[optB86b-vdW] cubic perovskite rubidium calcium trifluoride: V/N = 17.7 Å³ per atom; vs experimental value: volume = 17.56 Å³/atom (diffraction)
[r²SCAN+rVV10] SrMn2As2 (space group #164): V/N = 22.9 Å³ per atom
[PBE+D3] Sc2Co (space group #140): V/N = 17.8 Å³ per atom; vs experimental value: volume = 19.04 Å³/atom (diffraction)
[HSE06] CeMoO4Cl (space group #7): V/N = 15.9 Å³ per atom; vs experimental value: volume = 15.71 Å³/atom (297 K, diffraction)
[PBE] monoclinic hafnium dioxide: V/N = 11.8 Å³ per atom; vs experimental value: volume = 11.53 Å³/atom (diffraction)
[PBE+U] CaFeSi2O6 (space group #15): V/N = 11.8 Å³ per atom; vs experimental value: volume = 11.27 Å³/atom (297 K, diffraction)
[LAK] diiron phosphide (space group #189): V/N = 12.4 Å³ per atom; vs experimental value: volume = 11.46 Å³/atom (diffraction)
[r2SCAN] tiemannite (mercuric selenide): V/N = 29.5 Å³ per atom; vs experimental value: volume = 28.15 Å³/atom (diffraction)
[r²SCAN+rVV10] infinite-layer LaNiO2: V/N = 13.0 Å³ per atom
[AM05] L21 Ru2VSi: V/N = 12.6 Å³ per atom
[rVV10] Re2Al (space group #139): V/N = 14.8 Å³ per atom
[HSEsol] orthorhombic holmium ferrite: V/N = 10.8 Å³ per atom; vs experimental value: volume = 11.22 Å³/atom (diffraction)
[PBE0] dithorium trisulfide (space group #62): V/N = 23.2 Å³ per atom; vs experimental value: volume = 23.61 Å³/atom (diffraction)
[r2SCAN] hexagonal Pd2Ge (space group #189): V/N = 15.1 Å³ per atom
[r²SCAN0] NaAl11O17 (space group P63/mmc): V/N = 10.4 Å³ per atom; vs experimental value: volume = 10.53 Å³/atom (diffraction)
[RPBE] TlHgCl3 (space group #62) (remark: it relaxed far from the starting structure): V/N = 43.6 Å³ per atom
[HSE06] spinel CdCr2S4 (space group Fd-3m): V/N = 19.4 Å³ per atom; vs experimental value: volume = 19.05 Å³/atom (diffraction)
[B3LYP] chalcopyrite AIS: V/N = 26.1 Å³ per atom; vs experimental value: volume = 24.16 Å³/atom (diffraction)
[revPBE] BaTm2ZnO5 (space group #62): V/N = 14.0 Å³ per atom; vs experimental value: volume = 13.57 Å³/atom (diffraction)
[r²SCAN0] LuCo3 (space group #166): V/N = 15.4 Å³ per atom
[HSEsol] NaInTe2 (space group #140): V/N = 30.3 Å³ per atom; vs experimental value: volume = 31.53 Å³/atom (diffraction)
[rev-vdW-DF2] Na2Ti6O13 (space group C2/m): V/N = 12.3 Å³ per atom; vs experimental value: volume = 12.20 Å³/atom (diffraction)
[PBE0] Na3Sn2ClF6 (space group R-3c): V/N = 17.7 Å³ per atom
[rVV10] γ-caesium lead iodide (space group #62) (remark: it relaxed far from the starting structure): V/N = 47.2 Å³ per atom; vs experimental value: volume = 44.51 Å³/atom (295 K, diffraction)
[HSEsol] BaLa2In2Se7 (space group #55): V/N = 26.9 Å³ per atom
[revPBE+D3] cubic CoSe2 (space group Pa-3): V/N = 15.8 Å³ per atom; vs experimental value: volume = 16.76 Å³/atom (diffraction)
[BEEF-vdW] indium(III) fluoride (space group #167): V/N = 15.9 Å³ per atom; vs experimental value: volume = 15.19 Å³/atom (diffraction)
[PBEsol] cerium mononitride (space group #225): V/N = 15.5 Å³ per atom; vs experimental value: volume = 15.73 Å³/atom (diffraction)
[MS2] chalcopyrite manganese germanium diarsenide: V/N = 22.9 Å³ per atom
[LDA] BiTaO4 (space group Pnna): V/N = 13.3 Å³ per atom; vs experimental value: volume = 13.72 Å³/atom (diffraction)
[HSEsol] C15 HfV2: V/N = 16.8 Å³ per atom; vs experimental value: volume = 16.54 Å³/atom (diffraction)
[OFR2] CeIr2 (space group #227): V/N = 17.9 Å³ per atom